Computed values

Q: What does DFT (PBE) give for the Te_i[0] defect in rhombohedral GeSb2Se2Te2 (R3m, no. 160) (28-site supercell, all Δμ = 0 relative to the elemental phases) (remark: doubtful: it includes the strain energy of another functional's geometry)?
A: The defect formation energy is 2.57 eV.

Task: estimate the r2SCAN meta-GGA result for a (010)-oriented monoclinic ordered In0.8Ga0.2As0.4Sb0.6 surface (Cm, no. 8) (4.4 Å slab).
Answer: VBM depth below vacuum 5.12 eV

Task: estimate the DFT (PBEsol) result for half-Heusler NiErSb (F-43m, no. 216).
Answer: DOS near E_F (about ±0.4 eV) 1.913 states/eV per atom, electron spin polarization in an energy window around E_F -75.80 % and largest atomic spin magnetic moment 2.628 Bohr magnetons

Task: estimate the MS2 result for a nanosheet of InS (indium monosulfide).
Answer: E_vac − E_CBM 3.61 eV

When GaSe (R3m) is measured, the band gap is 3.0 eV (film, doped, 2 layers, 77 K, Scanning tunnelling spectroscopy).
Q: What does r2SCAN+D3(BJ) give for a nanosheet of gamma-gallium selenide (number of layers: 1)?
A: The calculated smallest valence-to-conduction band gap at the same k-point is 2.631 eV.

Q: What does EAM (force field) give for tetragonal Ni2PdCo2 (I4mm, no. 107)?
A: The bulk modulus K is 168 GPa.

Q: What does PET-OMAD-S (machine-learned potential) give for cubic Ag4La3Li (Im-3m, no. 229)?
A: The formation enthalpy is -0.24 eV/atom.

Task: estimate the DFT (PBE) result for the Pb_Al defect in monoclinic ordered Ga0.75Al0.25N (Pm, no. 6) (on 1 of 4 sublattice sites).
Answer: net spin magnetisation per cell 0.926 Bohr magnetons and largest atomic spin magnetic moment 0.128 Bohr magnetons

Task: estimate the MACE-MPA-0 (machine-learned potential) result for PtNi (C2/m).
Answer: volume 13.4 Å^3/atom

As measured, bulk TaTe2 (C2/m) has a band gap of 0 eV (metallic, no gap).
Task: estimate the DFT-LDA result for a nanosheet of hexagonal TaTe2 (tantalum ditelluride) (P6_3/mmc, no. 194) (4 ML).
Answer: calculated band-gap energy 0.00 eV

In experiments on TiO2 (rutile, P42/mnm), the electron affinity is 4 eV (single crystal, vacuum-reduced n-type, derived using Au work function 4.9 eV, Au Schottky barrier height).
Q: What does RPBE+U give for the (010) facet of orthorhombic TiO2 (titanium dioxide) (Pnma, no. 62) (5.5 Å slab)?
A: The E_vac − E_CBM is 3.55 eV.

Task: estimate the PBEsol+D3(BJ) result for the (11-20) surface of Si2CGe (P3m1) (5.2 Å film).
Answer: work function φ 4.96 eV

Task: estimate the MACE-MPA-0+D3(BJ) (machine-learned potential) result for the C_N defect (site 2 of 2) in β-silicon nitride (P6_3/m, no. 176) (on 1 of 16 sublattice sites).
Answer: substitution energy E_sub 3.07 eV

Task: estimate the revPBE+D3(BJ) result for a neutral Cd-on-Au antisite in AuCd (R-3m) (32-atom cell, Au-rich) (remark: doubtful: it includes the strain energy of another functional's geometry).
Answer: defect formation energy 0.28 eV

Task: estimate the DFT (PBEsol) result for orthorhombic ZnNa2S2 (Ibam, no. 72).
Answer: static k value 11.5

Q: What does PET-OMAD-S (machine-learned potential) give for monoclinic ordered AlP0.2As0.6Sb0.2 (Cm, no. 8)?
A: The bulk modulus K is 66 GPa.

Task: estimate the DFT (PBEsol) result for the V_Al[0] defect in cubic Al2Mg (Fd-3m, no. 227) (48-atom supercell).
Answer: mean outward relaxation of the nearest neighbours around the defect -0.098 Å and largest displacement magnitude among host-lattice atoms 0.109 Å

Task: estimate the DFT-LDA result for a neutral As vacancy (next to 2 Ga and 2 In) in InGa2As3 (Cm) (30-atom cell).
Answer: mean outward relaxation of the nearest neighbours around the defect -0.291 Å and largest displacement magnitude among host-lattice atoms 0.581 Å

Q: What does DFT (PBE) give for a (11-20)-oriented trigonal Ge2SiC surface (P3m1, no. 156) (7.0 Å slab)?
A: The VBM depth below vacuum is 4.63 eV.

Q: What does DFT (PBEsol) give for the Cd_Ga defect (site 1 of 2) in monoclinic ordered In0.5Ga0.5P0.75As0.25 (Pm, no. 6) (12.5% Cd-doped)?
A: The a-axis lattice constant is 6.681 Å, the length of lattice vector b is 3.996 Å, the c-axis lattice parameter is 7.038 Å, the average bond length at the dopant site (4 nearest neighbors) is 2.540 Å and the change in average atomic volume is 1.086 %.

Q: What does DFT (PBEsol) give for Li16TaNbP8O (R3)?
A: The reciprocal of the direction-averaged inverse hole effective mass is 1.151 m_0 and the energy of mixing ΔE_mix (reference states: Li16Ta2P8O and Li16Nb2P8O, both in space group R-3) is -0.008 meV atom⁻¹.

Task: estimate the DFT (PBEsol) result for a (100)-oriented orthorhombic GaNi2Sb surface (Pmn2_1, no. 31) (7.3 Å slab).
Answer: DOS near E_F (about ±0.2 eV) 0.727 states/eV per atom

Q: What does DFT (PBE) give for the P_Se defect in a sheet of HfSe2 (hafnium diselenide) (3.12% P-doped)?
A: The work function φ is 5.43 eV.

Task: estimate the r2SCAN+rVV10 result for a (101)-oriented tetragonal Co2BaAs2 surface (I4/mmm, no. 139) (7.3 Å slab) (remark: doubtful).
Answer: net magnetization 0.13 μ_B/atom